{"formula": "LiAg2SbTe4", "sg": "I-42m, #121", "xc": "HSE06", "volume [Å³/atom]": 33.4}
{"formula": "NiCo3Pd3", "sg": "I4mm, #107", "xc": "PBEsol", "volume [Å³/atom]": 12.3}
{"formula": "TaSn2Al3Ca3O14", "sg": "P321, #150", "xc": "r²SCAN", "volume [Å³/atom]": 12.8}
{"formula": "Ge6SSe3Te2", "sg": "P3m1", "xc": "PET-MAD-S 1.6 (machine-learned potential)", "volume [Å³/atom]": 24.6}
{"formula": "Pb2Sn4S3Te3", "sg": "P2/m, #10", "xc": "PBEsol", "volume [Å³/atom]": 28.5}
{"formula": "YbI2", "sg": "Pnnm", "xc": "PBEsol", "volume [Å³/atom]": 38.7}
{"formula": "InScSe2", "sg": "P-3m1, #164", "xc": "SCAN", "volume [Å³/atom]": 25.9}
{"formula": "Os4LaAs12", "sg": "Im-3, #204", "case": "-2.4% uniaxial deformation along [111]", "xc": "r²SCAN", "volume [Å³/atom]": 18.4}
{"formula": "Ga4ZnHg3Sr2", "sg": "P-4m2, #115", "xc": "PBEsol", "volume [Å³/atom]": 22.3}
{"formula": "NiV", "sg": "Amm2, #38", "xc": "PBEsol", "volume [Å³/atom]": 11.6}
{"formula": "Co8W2NbTa", "sg": "P3m1, #156", "case": "-4.5% uniaxial deformation along [1-100]", "xc": "HSE06", "volume [Å³/atom]": 11.8}
{"formula": "PdO2F2", "sg": "P-1, #2", "case": "under biaxial strain of +2.4% in the (100) plane", "xc": "r2SCAN+D3(BJ)", "volume [Å³/atom]": 12.6}
{"formula": "Bi2CuLiSe4", "sg": "P2/m, #10", "xc": "PBEsol", "volume [Å³/atom]": 22.3}
{"formula": "TlFeRuTa", "sg": "F-43m, #216", "xc": "N12", "volume [Å³/atom]": 15.3}
{"formula": "C10H12P2O4", "sg": "P-1, #2", "xc": "rVV10", "volume [Å³/atom]": 10.4}
{"formula": "Mg4KAs3", "sg": "P4/mmm, #123", "xc": "optPBE-vdW", "volume [Å³/atom]": 25.8}
{"formula": "Nb2Re7", "sg": "P-3m1", "xc": "TM", "volume [Å³/atom]": 15.2}
{"formula": "IrMoTaMn", "sg": "P42/mmc, #131", "xc": "r²SCAN", "remark": "doubtful", "volume [Å³/atom]": 15.3}
{"formula": "alpha-niobium dioxide", "sg": "I41/a, #88", "xc": "CAM-B3LYP", "volume [Å³/atom]": 11.7, "measured": "volume = 11.72 Å³/atom (diffraction)"}
{"formula": "silver oxide", "sg": "R-3m, #166", "xc": "r2SCAN+D3(BJ)", "volume [Å³/atom]": 14.0, "measured": "Ag2O (Pn-3m): volume = 17.98 Å³/atom (diffraction)"}
{"formula": "Ni5Pd", "sg": "P-62m, #189", "xc": "PBEsol", "volume [Å³/atom]": 11.2}
{"formula": "In5SbAs4", "sg": "I4/mmm, #139", "case": "at 0.5 GPa", "xc": "PBEsol", "volume [Å³/atom]": 23.4}
{"formula": "WVB4", "sg": "Pmmm, #47", "xc": "PBEsol", "volume [Å³/atom]": 8.2}
{"formula": "cesium cobalt trichloride", "sg": "P63/mmc, #194", "case": "under biaxial strain of +1.5% in the (0001) plane", "xc": "MACE-MPA-0 (machine-learned potential)", "volume [Å³/atom]": 29.1, "measured": "unstrained CsCoCl3 (P63/mmc): volume = 27.09 Å³/atom (diffraction)"}